Crystal  Symmetry  Method  Theoretical minimum direct band gap [eV]  experiment
GeSi<sub>6</sub>  R3m, No. 160  PBEsol  1.252  -
BaSrTi<sub>2</sub>O<sub>6</sub>  P4/mmm, No. 123  PBE  2.076  BaSrTi2O6 (alloy, Pm-3m): smallest direct gap 3.96 eV (film, optical transmittance)